Computed values

PBEsol run on MgTiFe4 in F-43m, cubic (remark: doubtful) finished: D(E) averaged from about 0.2 eV below to about 0.2 eV above EF = 0.738 states/eV per atom, DOS spin polarization near EF = 23.82 %, G_VRH = 92.71 GPa, Hill-averaged Young's modulus = 234.3 GPa, C11 = 267.4 GPa, C12 = 114.0 GPa
PBEsol run on URhGa5 in P4/mmm, tetragonal, +2.4% uniaxial strain along [100] finished: D(E) averaged from about 0.2 eV below to about 0.2 eV above EF = 0.637 states/eV per atom, E(ε) − E(0) = 6.101 meV atom⁻¹, stress along the uniaxial loading direction (positive for tension) = 4.599 GPa
r2SCAN run on Rh3Zn2Sb in P-3m1, -2.4% uniaxial strain along [11-20] finished: D(E) averaged from about 0.2 eV below to about 0.2 eV above EF = 0.355 states/eV per atom
PBEsol run on Ti3MoRu3Co in P4mm, tetragonal, +3% biaxial strain in the (100) plane, other dimensions held finished: D(E) averaged from about 0.2 eV below to about 0.2 eV above EF = 0.609 states/eV per atom, DOS spin polarization near EF = -6.31 %, largest atomic spin magnetic moment = 1.377 Bohr magnetons, E(ε) − E(0) = 39.70 meV atom⁻¹, direction-averaged in-plane stress σip (positive for tension) = 14.24 GPa
mBEEF run on Pt5Ni4 in C2/m, monoclinic finished: D(E) averaged from about 0.2 eV below to about 0.2 eV above EF = 1.033 states/eV per atom, DOS spin polarization near EF = -51.64 %, largest atomic spin magnetic moment = 0.977 Bohr magnetons
WC run on Sc2Al in P6_3/mmc, hexagonal, +1% biaxial strain in the (10-10) plane finished: D(E) averaged from about 0.2 eV below to about 0.2 eV above EF = 1.343 states/eV per atom
PBEsol run on MgIn2 in I4/mmm, tetragonal finished: D(E) averaged from about 0.2 eV below to about 0.2 eV above EF = 0.445 states/eV per atom, ⟨vF⟩ = 11.03 10⁵ m/s
mBEEF run on GeSe in Pmma finished: D(E) averaged from about 0.2 eV below to about 0.2 eV above EF = 0.053 states/eV per atom
vdW-DF-C09 run on Pd2PtAuZn in Cmcm, orthorhombic finished: D(E) averaged from about 0.2 eV below to about 0.2 eV above EF = 0.602 states/eV per atom
r2SCAN run on CrWN2 in Pmm2, orthorhombic, +0.8% biaxial strain in the (001) plane finished: D(E) averaged from about 0.2 eV below to about 0.2 eV above EF = 0.654 states/eV per atom, ⟨vF⟩ = 3.228 10⁵ m/s, E(ε) − E(0) = 3.114 meV atom⁻¹, direction-averaged in-plane stress σip (positive for tension) = 6.742 GPa
BLYP run on HfAg in P4/nmm, tetragonal, +1.5% shear strain between [100] and [001] finished: D(E) averaged from about 0.2 eV below to about 0.2 eV above EF = 0.549 states/eV per atom, ⟨vF⟩ = 4.991 10⁵ m/s, E(ε) − E(0) = 0.996 meV atom⁻¹, τ = 1.043 GPa
r2SCAN run on epsilon-Fe2N-type W2C, -2% biaxial strain in the (11-20) plane finished: D(E) averaged from about 0.2 eV below to about 0.2 eV above EF = 0.535 states/eV per atom, E(ε) − E(0) = 19.99 meV atom⁻¹, direction-averaged in-plane stress σip (positive for tension) = -13.07 GPa
PBEsol run on MnPd2In in Fm-3m, cubic, +1% biaxial strain in the (001) plane finished: D(E) averaged from about 0.2 eV below to about 0.2 eV above EF = 0.484 states/eV per atom, ⟨vF⟩ = 6.836 10⁵ m/s, DOS spin polarization near EF = -23.29 %, largest atomic spin magnetic moment = 3.865 Bohr magnetons, E_MCA (positive: easy axis, negative: easy plane) = 0.015 meV atom⁻¹, magnetocrystalline anisotropy energy density (positive for an easy axis) = 0.157 MJ/m³; vs expt.: unstrained MnPd2In (Fm-3m): ordered moment = 4.3 μB (for Mn, by neutron diffraction)
BEEF-vdW run on Co7Ge in Fm-3m finished: D(E) averaged from about 0.2 eV below to about 0.2 eV above EF = 1.340 states/eV per atom, DOS spin polarization near EF = -72.11 %, largest atomic spin magnetic moment = 1.682 Bohr magnetons
r2SCAN run on NiB4 in R-3m, rhombohedral, -1.6% biaxial strain in the (0001) plane finished: D(E) averaged from about 0.2 eV below to about 0.2 eV above EF = 0.150 states/eV per atom, E(ε) − E(0) = 4.985 meV atom⁻¹, direction-averaged in-plane stress σip (positive for tension) = -7.040 GPa
PBEsol run on BaPd2Ga in R-3m, rhombohedral, -1% biaxial strain in the (0001) plane finished: D(E) averaged from about 0.2 eV below to about 0.2 eV above EF = 0.464 states/eV per atom, ⟨vF⟩ = 5.056 10⁵ m/s, E(ε) − E(0) = 2.106 meV atom⁻¹, direction-averaged in-plane stress σip (positive for tension) = -1.352 GPa
LDA (VWN) run on B20 MnSi finished: D(E) averaged from about 0.2 eV below to about 0.2 eV above EF = 0.788 states/eV per atom, DOS spin polarization near EF = -32.76 %, largest atomic spin magnetic moment = 0.953 Bohr magnetons; vs expt.: ordered moment = 0.4 μB (B20, for Mn, approximate, low-temperature helical phase)
TM run on C15 NbCr2, +1% uniaxial strain along [110] finished: D(E) averaged from about 0.2 eV below to about 0.2 eV above EF = 1.096 states/eV per atom
PBEsol run on CrCo7 in P4/mmm, tetragonal, -3% biaxial strain in the (001) plane (remark: doubtful) finished: D(E) averaged from about 0.2 eV below to about 0.2 eV above EF = 1.254 states/eV per atom, DOS spin polarization near EF = -42.84 %, largest atomic spin magnetic moment = 1.554 Bohr magnetons, E(ε) − E(0) = 19.00 meV atom⁻¹, direction-averaged in-plane stress σip (positive for tension) = -10.13 GPa
HSE06 run on InBiS2 in C2/m, monoclinic, at 6 GPa finished: D(E) averaged from about 0.2 eV below to about 0.2 eV above EF = 0.104 states/eV per atom
vdW-DF2 run on FeCu7 in Fm-3m (remark: not the ground state) finished: D(E) averaged from about 0.2 eV below to about 0.2 eV above EF = 0.824 states/eV per atom, DOS spin polarization near EF = -69.77 %, largest atomic spin magnetic moment = 2.570 Bohr magnetons
optB88-vdW run on AuAl in P21/m, +0.5% uniaxial strain along [001] finished: D(E) averaged from about 0.2 eV below to about 0.2 eV above EF = 0.233 states/eV per atom
r2SCAN run on Ge4SiC in P3m1, trigonal, -1% biaxial strain in the (0001) plane finished: D(E) averaged from about 0.2 eV below to about 0.2 eV above EF = 0.113 states/eV per atom, E(ε) − E(0) = 2.556 meV atom⁻¹, direction-averaged in-plane stress σip (positive for tension) = -2.056 GPa
PBEsol run on Pb2ZnSSe2 in I4mm finished: D(E) averaged from about 0.2 eV below to about 0.2 eV above EF = 0.159 states/eV per atom